We ran DFT-LDA on Ag2GaFeTe4 (space group I-4) and found that its heat of formation is -0.02 eV atom⁻¹. We ran DFT-LDA on LaPd₅ (space group P6/mmm) (remark: doubtful: it includes the strain energy of another functional's geometry) and found that its heat of formation is -0.52 eV atom⁻¹. We ran DFT-LDA on a 2D slab of PbPTe₃ (remark: doubtful: it includes the strain energy of another functional's geometry) and found that its heat of formation is 0.02 eV atom⁻¹. In experiments on IrGa (Pm-3m), the formation enthalpy is -86.6 kJ/mol, or -0.449 eV per atom (give or take 0.019, by direct synthesis calorimetry). When B2 IrGa is calculated with rSCAN, the heat of formation is -0.46 eV atom⁻¹. We ran DFT (PBE) on FeCoNi2 (space group Pmm2) (remark: doubtful: it includes the strain energy of another functional's geometry) and found that its heat of formation is -0.05 eV atom⁻¹. When ordered W₀.₆Mo₀.₄ (space group Fmmm) is calculated with SevenNet-l3i5 (machine-learned potential), the heat of formation is -0.02 eV atom⁻¹. When RhCoAu2 (space group C2/m) is calculated with DFT (PBE) (remark: doubtful: it includes the strain energy of another functional's geometry), the heat of formation is 0.27 eV atom⁻¹. When ordered ZnS₀.₇₅Se₀.₂₅ (space group P3m1) is calculated with MACE-MPA-0 (machine-learned potential), the heat of formation is -0.78 eV atom⁻¹.